formula & symmetry & case & method & remark & maximum zone-center phonon frequency (no LO-TO splitting) [cm-1] & measured \\
\hline
BiTaO$_{4}$ (bismuth orthotantalate) & I4$_{1}$/a & - & WC & without LO-TO splitting & 794 & - \\
Ta$_{3}$Mo$_{3}$Al$_{2}$C$_{4}$ & P$\bar{3}$m1 & - & PET-OMat-S (machine-learned potential) & without LO-TO splitting & 655 & - \\
Th3P4-type trizirconium tetranitride & - & (110) in-plane biaxial strain of +1% & PET-OMat-S (machine-learned potential) & without LO-TO splitting & 631 & - \\
VGe$_{2}$W$_{3}$ & P4/mmm & - & DFT-PBEsol & without LO-TO splitting & 326 & - \\
PtNi$_{2}$Ga & I$\bar{4}$m2 & - & hybrid DFT (HSE06) & doubtful; without LO-TO splitting & 244 & - \\
BeAg2TiSe4 & I-4, tetragonal & at 2 GPa & SevenNet-0 (machine-learned potential) & without LO-TO splitting & 469 & - \\
AgHgAlTe3 & Cm & - & DFT (r2SCAN) & without LO-TO splitting & 322 & - \\
In$_{4}$AsP$_{3}$ & Pm$\bar{3}$m & - & hybrid DFT (HSE06) & without LO-TO splitting & 255 & - \\
GaAl3As3Sb & Cm & -0.5% biaxial strain in the (100) plane & SevenNet-l3i5 (machine-learned potential) & without LO-TO splitting & 333 & - \\
Mg2LaPtGa & I4mm & - & DFT-PBEsol & without LO-TO splitting & 301 & - \\
AgYTe$_{2}$ & R3m & - & vdW-DF-cx & without LO-TO splitting & 221 & - \\
CoNiGeSi$_{3}$ & R3m & -0.8% uniaxial deformation along [0001] & SevenNet-l3i5 (machine-learned potential) & without LO-TO splitting & 369 & - \\
Ti3RuCu4 & P4/mmm & - & DFT-PBEsol & without LO-TO splitting & 320 & - \\
LiO$_{8}$ & Cm & P = 1.5 GPa & PET-OMAD-S (machine-learned potential) & without LO-TO splitting & 1509 & - \\
SrNiSO$_{6}$ & P312 & - & hybrid DFT (HSE06) & without LO-TO splitting & 806 & - \\
AlB2-type vanadium diboride & P6/mmm & [0001]–[1$\bar{1}$00] shear strain: +1.5% & DFT (LDA) & without LO-TO splitting & 956 & - \\
TiSiC2 & P3m1 & - & DFT (r2SCAN) & without LO-TO splitting & 747 & - \\
Zr2Sn3S10 & P-3m1 & - & DFT (LDA) & without LO-TO splitting & 362 & - \\
Co$_{2}$FeSn & P4/mmm & - & hybrid DFT (HSE06) & without LO-TO splitting & 276 & - \\
Ga$_{2}$In$_{2}$AlN$_{5}$ & R$\bar{3}$m & - & DFT-PBEsol & without LO-TO splitting & 658 & - \\
zinc-blende CdTe & F-43m & at 1 GPa & DFT (r2SCAN) & without LO-TO splitting & 143 & CdTe (F-43m) at ambient pressure: highest zone-centre phonon 141 cm⁻¹ (Raman scattering) \\
Be$_{2}$ZnCdSe$_{4}$ & Pm & - & DFT-PBEsol & without LO-TO splitting & 530 & - \\
LaAgOSe & P4/nmm & - & vdW-DF2 & without LO-TO splitting & 405 & - \\
AgAlSe$_{2}$ (silver aluminum diselenide) & P3m1 & +1% uniaxial deformation along [1$\bar{1}$00] & DFT (r2SCAN) & without LO-TO splitting & 360 & - \\